Computed values

Al1 Br1 Cu1 N1 in I212121, under +1.6% of biaxial strain in the (001) plane (on the ordered crystal's own axes) by GGA-PBEsol => a-axis length 4.914 Å, lattice parameter b 4.972 Å, unit-cell parameter c 10.79 Å
ruthenium diboride (RuB2) in Pmmn, (100) face, 8.6 Å film by BLYP => calculated E_g 0.0 eV [lab value: bulk RuB2 (Pmmn): band gap = 0 eV (a metal, no gap)]
S5 Se1 Sn2 Zr1 in P3m1, P replacing Se, 1 in 4 by r2SCAN+D3(BJ) => a-axis length 3.674 Å, unit-cell parameter c 17.98 Å, doped-site bond distance d_avg, averaged over the 3 nearest neighbours 2.620 Å, relative change in volume per atom -0.430 %
SnGe in R-3m, (0001) surface, 7.1 Å film, hydrogen-capped by MACE-MPA-0 (machine-learned potential) => surface formation energy with respect to the bulk and H2 molecules 0.311 J/m^2
N3 Nb1 Ta2 in P-62c by r²SCAN (remark: doubtful: it includes the strain energy of another functional's geometry) => ΔE_f -1.3 eV atom⁻¹
Ag1 Ti2 (001) surface in I4/mmm, 12.1 Å film by GGA-PBEsol => work function 4.0 eV
C5 Si4 Ta1 in Imm2 by GFN1-xTB (tight binding) => density of states N(E) averaged over approximately E_F ± 0.4 eV 0.291 states/eV per atom
fluorite-type Al2Cu, Sn replacing Al, 1 in 16 by SCAN => density of states N(E) averaged over approximately E_F ± 0.4 eV 0.263 states/eV per atom